At the DFT-PBE level, InAl2N3 (P3m1) (+3% uniaxial strain along [11-20], other dimensions held) (remark: without LO-TO splitting) shows a top optical phonon of 741 cm-1.
At the r2SCAN+rVV10 level, Heusler MnPd2Sb (Fm-3m) (+0.8% uniaxial strain along [001]) shows a density of states within about 0.2 eV of the Fermi level of 0.333 states/eV per atom, a mean Fermi velocity of 6.594 10⁵ m/s, a spin polarisation near the Fermi level of -6.19 % and a largest spin moment on one atom of 4.181 μB. When unstrained MnPd2Sb (Fm-3m) is measured, the ordered moment is 4.4 μB (for Mn, magnetic and neutron diffraction study).
At the DFT-PBEsol level, Ti2InC (P63/mmc) shows a lattice constant a of 3.108 Å, a lattice constant c of 14.03 Å, a density of 6.296 g/cm³, a mean distance to the nearest neighbour of 2.330 Å, a shortest distance from C to its first shell of neighbours of 2.107 Å and a longest distance from C to its first shell of neighbours of 2.107 Å. As measured, it has a = 3.133, c = 14.1 Å (211 MAX phase, hexagonal, powder, 300 K, synchrotron XRD) and a density of 6.19 g/cm³ (X-ray diffraction).
According to DFT-PBEsol, the lanthanum iron oxide LaFeO3 (R-3c) (at 3 gigapascals) has a volume of 11.0 Å³/atom. Experiment gives LaFeO3 (Pnma) at ambient pressure a volume of 12.14 Å³/atom (275 K, diffraction).